First-principles data

| Crystal | Space group | System | Theory | Result | experiment |
|---|---|---|---|---|---|
| alpha-gallium arsenate | - | - | DFT-PBE | volume per atom 14.6 Å³ per atom | volume 13.61 Å³/atom (173 K, diffraction) |
| fcc calcium | Fm-3m, No. 225 | - | rVV10 | net magnetization 0.00 μB per atom | - |
| NaBO2 (sodium metaborate) | R-3c, No. 167 | - | DFT-PBEsol | cell parameter a 11.906 Å; length of lattice vector c 6.375 Å | a = 11.925, c = 6.439 Å (X-ray diffraction) |
| orthorhombic potassium thioantimonate | - | - | DFT-PBE | formation enthalpy -0.90 eV atom⁻¹ | - |
| CeSn3 | Pm-3m, No. 221 | - | HSEsol | local spin moment on Ce 0.99 μB | - |
| chalcopyrite LiGaTe2 | I-42d | on the r2SCAN+rVV10 structure | CAM-B3LYP | theoretical direct band gap 5.07 eV | band gap 2.31 eV (chalcopyrite) |
| alpha-silver gallium oxide | - | - | B3LYP | theoretical direct band gap 3.59 eV | AgGaO2 (β, Pna21): band gap 2.1 eV |
| NiTa2O6 (nickel tantalate) | P42/mnm, No. 136 | - | PBE+D3 | theoretical bandgap energy 1.47 eV | - |
| Ba3Ho2P4S16 | Pbcn | - | r2SCAN0 | volume per atom 25.1 Å³ per atom | volume 24.58 Å³/atom (293 K, diffraction) |
| Cs2NaBiCl6 (cesium sodium bismuth chloride) | Fm-3m, No. 225 | r2SCAN+rVV10 optimized structure | QSGW | theoretical direct band gap 7.16 eV | - |
| chalcopyrite silver indium telluride | - | r2SCAN+rVV10 optimized structure | PBEsol-1/2 | theoretical direct band gap 1.14 eV | smallest direct gap 1.12 eV (300 K, absorption) |
| hexagonal close-packed technetium | - | - | DFT-PBE | elastic tensor component C33 547 GPa; elastic tensor component C44 122 GPa; elastic tensor component C66 129 GPa | - |
| 1T-tin disulfide | - | - | MS2 | elastic tensor component C33 7.7 GPa; elastic tensor component C44 2.6 GPa; elastic tensor component C66 43.1 GPa | C33 39 GPa (2H (also labelled 1T), trigonal berndtite, single crystal, 295 K, rho*v_L^2 from time-domain Brillouin scattering velocity) |
| BaV2O6·H2O | P212121, No. 19 | - | DFT-PBE | B0 23 GPa | - |
| half-Heusler MnPtSn | F-43m, No. 216 | - | revPBE+D3 | net magnetization 1.20 μB per atom | net moment 1.14 μB/atom |
| scheelite-type strontium molybdate | - | - | DFT (r2SCAN) | longitudinal sound velocity 5.07 km s⁻¹; Debye temperature TD 372 K | longitudinal speed of sound 5.079 km/s (Hill average from single-crystal elastic constants, ultrasonic pulse), Debye temperature 252 K (scheelite, from elastic constants) |
| BaTm2ZnO5 | Pnma, No. 62 | - | RPBE | formation enthalpy -2.72 eV atom⁻¹ | - |
| CeVO4 (cerium vanadate) | I41/amd, No. 141 | - | revPBE+D3, Reuss's bound, as under hydrostatic pressure | B0 102 GPa | bulk modulus 125 GPa (zircon, powder, 300 K, high-pressure synchrotron XRD) |
| Na3WO4Cl | P4/nmm | on the r2SCAN structure | HISS | theoretical direct band gap 7.12 eV | - |
| KF | Fm-3m | - | DFT-PBEsol | volume per atom 18.6 Å³ per atom | volume 19.11 Å³/atom (diffraction) |
| Na2SiO3 (sodium metasilicate) | Cmc21, No. 36 | - | DFT-PBEsol | volume per atom 12.9 Å³ per atom | volume 12.58 Å³/atom (diffraction) |
| cubic magnesium germanide | - | - | PET-OMat (a learned potential that was trained on PBE), at its own relaxed structure and not DFT's | formation enthalpy -0.27 eV atom⁻¹ | formation enthalpy -27.53 kcal/mol (298 K) |
| Zr3Al | Pm-3m, No. 221 | - | r2SCAN0 | cell parameter a 4.368 Å | a = 4.37 Å (L1_2) |
| Fe3Al2Si3O12 | Ia-3d, No. 230 | - | r2SCANh | net magnetization 0.20 μB per atom | - |